Simulation summary

HSE run on Mg3ZnIn4As4Se4 in R3m, no. 160 finished: density ρ = 4.630 g/cm3, mean nearest-neighbor separation = 2.574 angstrom, cell parameter a = 8.511 angstrom, unit-cell parameter c = 20.81 angstrom, average distance d_avg from Zn to the 4 nearest atoms = 2.537 angstrom, average distance d_avg from Mg to the 4 nearest atoms = 2.604 angstrom
GGA-PBEsol run on Ba2SrBi2 in P-3m1 finished: density ρ = 6.022 g/cm3, mean nearest-neighbor separation = 3.487 angstrom, cell parameter a = 5.820 angstrom, unit-cell parameter c = 7.334 angstrom, average distance d_avg from Sr to the 11 nearest atoms = 3.835 angstrom, average distance d_avg from Ba to the 11 nearest atoms = 3.912 angstrom
r²SCAN run on GeP2 (germanium diphosphide) in Pa-3, no. 205 finished: density ρ = 4.217 g/cm3, mean nearest-neighbor separation = 2.252 angstrom, cell parameter a = 5.963 angstrom, mean P NN distance = 2.116 angstrom
r²SCAN run on PtZn7Ag in Fmm2, no. 42 finished: density ρ = 9.757 g/cm3, mean nearest-neighbor separation = 2.660 angstrom, cell parameter a = 3.864 angstrom, lattice constant b = 11.57 angstrom, unit-cell parameter c = 11.58 angstrom, average distance d_avg from Zn to the 12 nearest atoms = 2.726 angstrom
GGA-PBEsol run on Na5LiO6 in R32, no. 155 finished: density ρ = 2.468 g/cm3, mean nearest-neighbor separation = 1.954 angstrom, cell parameter a = 6.320 angstrom, unit-cell parameter c = 12.71 angstrom, average distance d_avg from Li to the 6 nearest atoms = 2.470 angstrom, average distance d_avg from Na to the 6 nearest atoms = 2.353 angstrom
r²SCAN run on LaY3Au4Ge4 in C2/m finished: density ρ = 9.337 g/cm3, mean nearest-neighbor separation = 2.734 angstrom, cell parameter a = 17.52 angstrom, lattice constant b = 4.397 angstrom, unit-cell parameter c = 7.605 angstrom, β angle of the conventional unit cell = 115.7 °
r²SCAN run on HfTi3Pt18In2 in I4mm, no. 107 finished: density ρ = 17.98 g/cm3, mean nearest-neighbor separation = 2.744 angstrom, cell parameter a = 5.612 angstrom, unit-cell parameter c = 23.82 angstrom, average distance d_avg from Ti to the 12 nearest atoms = 2.775 angstrom, average distance d_avg from Hf to the 12 nearest atoms = 2.800 angstrom
r²SCAN run on LuHOS in P2_1/m, no. 11 finished: density ρ = 6.353 g/cm3, mean nearest-neighbor separation = 1.726 angstrom, cell parameter a = 5.351 angstrom, lattice constant b = 3.834 angstrom, unit-cell parameter c = 6.223 angstrom, β angle of the conventional unit cell = 113.5 °
GGA-PBEsol run on LiBaBiI5Cl in P1, no. 1 finished: density ρ = 4.877 g/cm3, mean nearest-neighbor separation = 2.836 angstrom, cell parameter a = 7.176 angstrom, lattice constant b = 7.352 angstrom, unit-cell parameter c = 7.500 angstrom, average distance d_avg from Cl to the 3 nearest atoms = 2.738 angstrom
r²SCAN run on InHfZr4N4 in Cm finished: density ρ = 8.095 g/cm3, mean nearest-neighbor separation = 2.255 angstrom, cell parameter a = 13.85 angstrom, lattice constant b = 3.285 angstrom, unit-cell parameter c = 6.625 angstrom, β angle of the conventional unit cell = 103.6 °
r²SCAN run on YLuAu6 in Pmm2, no. 25 finished: density ρ = 15.44 g/cm3, mean nearest-neighbor separation = 2.937 angstrom, cell parameter a = 4.982 angstrom, lattice constant b = 6.139 angstrom, unit-cell parameter c = 5.085 angstrom, average distance d_avg from Y to the 12 nearest atoms = 3.034 angstrom
r²SCAN run on CaPbSn2Te2S2 in Imma finished: density ρ = 5.648 g/cm3, mean nearest-neighbor separation = 3.068 angstrom, cell parameter a = 8.741 angstrom, lattice constant b = 8.753 angstrom, unit-cell parameter c = 12.36 angstrom, average distance d_avg from Te to the 6 nearest atoms = 3.092 angstrom
HSE run on LaCuSTe in P2_1/c, no. 14 finished: density ρ = 6.353 g/cm3, mean nearest-neighbor separation = 2.542 angstrom, cell parameter a = 6.516 angstrom, lattice constant b = 7.772 angstrom, unit-cell parameter c = 7.504 angstrom, β angle of the conventional unit cell = 94.97 ° [expt.: a = 6.495, b = 7.769, c = 7.466 Å (153 K, X-ray diffraction, on the paper's own axes)]
r²SCAN run on Sn3Cu2Ag in R-3c, no. 167 finished: density ρ = 8.116 g/cm3, mean nearest-neighbor separation = 2.623 angstrom, cell parameter a = 7.335 angstrom, unit-cell parameter c = 15.57 angstrom, average distance d_avg from Cu to the 8 nearest atoms = 2.708 angstrom, average distance d_avg from Ag to the 8 nearest atoms = 2.760 angstrom
HSE06+D3 run on Al2Se5 in Cc, no. 9 finished: density ρ = 4.114 g/cm3, mean nearest-neighbor separation = 2.376 angstrom, cell parameter a = 3.848 angstrom, lattice constant b = 14.80 angstrom, unit-cell parameter c = 12.75 angstrom, β angle of the conventional unit cell = 93.66 °
rev-vdW-DF2 run on Ta2Te8ICl in P1, no. 1 finished: density ρ = 6.945 g/cm3, mean nearest-neighbor separation = 2.881 angstrom, cell parameter a = 6.697 angstrom, lattice constant b = 7.989 angstrom, unit-cell parameter c = 8.010 angstrom, average distance d_avg from I to the 2 nearest atoms = 3.127 angstrom